DFT results

| Crystal | Symmetry | System | Functional | Remark | Result | lab value |
|---|---|---|---|---|---|---|
| tetragonal Ag₃Sn | I4/mmm | substitutional Zn impurity at the Ag site (site 1 of 2), substitution level 1/24 | TM | - | near-Fermi-level density of states (DOS, window half-width ≈ 0.4 eV) 0.307 states/eV per atom | - |
| orthorhombic tin monotelluride (SnTe) | Pnma | substitutional Se impurity at the Te site, dopant: Se, 12.5% | r²SCANh | - | calculated maximum gap around the Fermi energy 0.790 eV; calculated gap between the highest occupied and lowest unoccupied levels 0.790 eV | undoped SnTe (rock salt, Fm-3m): band gap = 0.18 eV |
| tetragonal ZrAu | P4/nmm | - | SevenNet-0 (machine-learned potential) | - | average volume per atom 20.6 Å3/atom | - |
| tetragonal Ca₃Cu₄Ga₄ | I4̄2m | substitutional In impurity at the Ga site, substitution level 1/12 | SG4 | - | near-Fermi-level density of states (DOS, window half-width ≈ 0.4 eV) 0.464 states/eV per atom | - |
| monoclinic Ta₂Te₃ | C2/m | - | r²SCAN+D3(BJ)-ATM | - | calculated bandgap energy 0.00 eV | - |
| LaNiIn | P31m | Zn substituting for In, 1 in 9 | DFT (r2SCAN) | - | a-axis length 7.559 Å; lattice parameter c 4.014 Å; average distance from the dopant site to its 12 nearest neighbors 3.114 Å; volume change per atom -1.180 % | - |
| orthorhombic MgScTiS₄ | Imma | neutral Mg vacancy, cell size N_atoms = 28 | r²SCAN+D3(BJ) | - | near-Fermi-level density of states (DOS, window half-width ≈ 0.4 eV) 0.131 states/eV per atom; spin polarization around the Fermi energy 78.11 %; net spin magnetic moment per cell 2 μB; highest spin moment of any atom 0.441 μB | - |
| Co₂Pt | - | slab model of the (001) surface, around 11 angstroms thick, outermost cobalt swapped out for rhodium | DFT (r2SCAN) | doubtful | near-Fermi-level density of states (DOS, window half-width ≈ 0.2 eV) 0.964 states/eV per atom; spin polarization around the Fermi energy -65.76 % | - |